Computed values

formula  space group  system  functional  remark  result  expt.
ordered AlGeTe0.5Se0.5  No. 10  -  r2SCAN+rVV10  -  crystallographic density D_x 4.278 g/cm³; mean NN distance 2.479 angstrom; lattice parameter a 6.839 angstrom; b lattice parameter 3.963 angstrom; cell parameter along the c axis 11.89 angstrom; ∠(a, c) of the conventional cell 102.2 °  -
1T-TiTe2  -  -0.5% uniaxial strain along [11-20]  PBEsol+DMFT  -  maximum dynamically screened moment of a d shell in the paramagnetic state 0.123 Bohr magnetons; largest unscreened (instantaneous) d-shell local moment 1.547 Bohr magnetons; effective mass enhancement 1.149  -
WAlO4  Cmmm  +1.5% uniaxial strain along [010], other dimensions held  HSE06  -  computed bandgap energy 0.0 eV  -
Co6 Ge1 Ni1  No. 187  -  PBEsol+DMFT  -  maximum dynamically screened moment of a d shell in the paramagnetic state 0.648 Bohr magnetons; largest unscreened (instantaneous) d-shell local moment 1.551 Bohr magnetons; effective mass enhancement 2.039  -
La1 Rb2 Te4 Y1  No. 10  -  HSEsol  -  computed bandgap energy 2.1 eV  -
Ca1 Li2 Nb2 O7  No. 139  -  r²SCAN  -  direction-averaged hole mass m_h (harmonic mean) 1.717 m₀  -
α′-Ag3In  Pm-3m  -  HSE03  -  computed bandgap energy 0.0 eV  -
Ni2 Pd1 Si2  No. 139  -  LDA  doubtful: it includes the strain energy of another functional's geometry  formation energy -0.3 eV atom⁻¹  -
MgHg3S4  R3m  -  MS0  -  computed lowest direct bandgap 0.279 eV  -
Ti2Cu3  P4/nmm  -  HSE06  -  volume per atom 14 Å3/atom  volume 13.67 Å³/atom (diffraction)
Ga2 Ir1 La1  No. 63  -  rev-vdW-DF2  -  volume per atom 21 Å3/atom  -
As1 In6 P4 Sb1  No. 156  -1% biaxial strain in the (0001) plane  GFN1-xTB (tight binding)  -  volume per atom 28 Å3/atom  -